Calculated properties

Task: estimate the r2SCAN+rVV10 result for RbMgMnTe3 (space group P21/m, #11).
Answer: volume 33.7 Å³ per atom

Task: estimate the r2SCAN+rVV10 result for anti-Th3P4-type Y4Sb3.
Answer: volume 27.7 Å³ per atom
Measurements on Y4Sb3 (I-43d) find a volume of 26.47 Å³/atom (diffraction).